Simulation summary

According to DFT (r2SCAN), trirutile Ta2VO6 (+3% biaxial strain in the (001) plane) (remark: not the ground state) has a strain component in the direction normal to (001) of -1.924 %.
At the DFT (r2SCAN) level, Ga3PBi2 (P4/mmm) shows a D_calc of 8.068 g/cm^3, an avg. NN distance rNN of 2.958 angstrom, an a-axis length of 3.387 angstrom, a cell parameter along the c axis of 11.81 angstrom and an avg. 1NN shell distance (Ga site) of 3.182 angstrom.
According to hybrid DFT (HSE06), Y2CoCu (P4/mmm) (remark: not the ground state; doubtful) has a K0 of 63 GPa.
According to DFT (PBEsol), LaAlS3 (R-3c, rhombohedral) (+1.5% uniaxial strain along [1-100]) has an E_strain of 1.124 meV atom⁻¹ and a uniaxial stress σ (positive in tension) of 1.220 GPa.
According to PET-OMat-S (machine-learned potential), Hf4Co2NiIr (Pmm2) has a heat of formation of -0.56 eV/atom.
At the MACE-MPA-0 (machine-learned potential) level, SnHgSeTe (I-4m2) shows a heat of formation of -0.21 eV/atom.
According to r²SCAN+SOC, CaLaIrZn (Amm2) (-2.25% uniaxial strain along [001]) has a DOS within ~0.2 eV of EF of 0.620 states/eV per atom and a mean Fermi velocity ⟨vF⟩ of 3.641 10⁵ m/s.
At the DFT (PBEsol) level, Mo5Pd (P4/mmm, tetragonal) shows a volume of 15.3 Å^3/atom.
At the TPSS level, W4IrPt3 (Fmm2, orthorhombic) (+1.6% uniaxial strain along [010]) shows a DOS within ~0.2 eV of EF of 0.579 states/eV per atom.
According to HISS, Pt2NiSi3 (R3m, rhombohedral) (-1% biaxial strain in the (11-20) plane) has a DOS within ~0.2 eV of EF of 0.266 states/eV per atom, an E_strain of 2.058 meV atom⁻¹ and a mean biaxial stress (tension positive) of -2.018 GPa.
According to N12, Eu2BiSb2 (Immm) (at 2 GPa) has a DOS within ~0.2 eV of EF of 1.022 states/eV per atom, a degree of spin polarisation around EF of 64.18 % and a largest on-site spin moment of 6.603 Bohr magnetons.
At the DFT (r2SCAN) level, GaAl2B2Sb5 (R3m, rhombohedral) (at 2 GPa) shows a volume strain εV of -2.816 %.
According to DFT (PBEsol), IrMn3Ag2 (Pm, monoclinic) (-3% biaxial strain in the (001) plane) has a magnetization M of 0.55 Bohr magnetons per atom.
According to DFT (r2SCAN), URhSn (P-62m, hexagonal) has a DOS within ~0.2 eV of EF of 0.878 states/eV per atom, a degree of spin polarisation around EF of 67.29 % and a largest on-site spin moment of 2.233 Bohr magnetons. In experiments on it, the ordered moment is 2.1 μB (for U, neutron scattering).
At the DFT (PBEsol) level, vanadyl phosphate (P4_2/mbc, tetragonal) (+2% uniaxial strain along [001], other dimensions held) (remark: without LO-TO splitting) shows a top zone-centre optical mode of 1179 cm-1.
According to PET-OMAD-S (machine-learned potential), Cd4Sb2Se (I4/mmm, tetragonal) has a frequency of the lowest Γ-point optical mode (negative values denote imaginary frequencies) of -55.37 cm-1.
At the Stillinger-Weber (force field) level, Hg3Zn3SSe5 (P3m1) (+3.6% biaxial strain in the (0001) plane) shows a volume of 25.8 Å^3/atom.
According to B3PW91, ordered Zr2FePtSb0.5As1.5 (C2, monoclinic) (-4.5% biaxial strain in the (100) plane) has a calculated Eg^dir of 2.288 eV.
At the DFT (LDA) level, Pt2CuAl (P2/m, monoclinic) shows a DOS within ~0.2 eV of EF of 0.469 states/eV per atom and a mean Fermi velocity ⟨vF⟩ of 4.892 10⁵ m/s.
According to HSEsol, Sr4CaCu (P4/mmm, tetragonal) has a Hill-averaged shear modulus GH of 5.83 GPa, an isotropic Young's modulus in the Voigt–Reuss–Hill (VRH) scheme of 15.52 GPa, a C11 of 34.89 GPa, a C12 of 1.42 GPa, a C13 of 11.89 GPa and a C33 of 19.43 GPa.
According to PBEsol+DMFT, Cr2FeGaN (P4/mmm) has a long-time d-shell moment in the paramagnet (maximum over sites) of 1.052 Bohr magnetons, an instantaneous d-shell moment (maximum over sites) of 2.136 Bohr magnetons and a quasi-particle mass in units of the bare band mass of 2.462.
At the TPSS level, rutile TaO2 (P42/mnm) (-2.4% biaxial strain in the (110) plane) shows a calculated band gap of 0.00 eV. In the lab, TaO2 (P42/mnm) shows a band gap of 0.3 eV (film, spectroscopic ellipsometry).
At the optB86b-vdW level, La2Pd4Al3Si (P-4m2, tetragonal) (+1.6% biaxial strain in the (100) plane) (remark: doubtful) shows a DOS within ~0.2 eV of EF of 0.633 states/eV per atom.
According to PBEsol+DMFT, NbMn2Te6 (C2/m, monoclinic) (-0.8% biaxial strain in the (010) plane) has a long-time d-shell moment in the paramagnet (maximum over sites) of 2.741 Bohr magnetons and an instantaneous d-shell moment (maximum over sites) of 3.086 Bohr magnetons.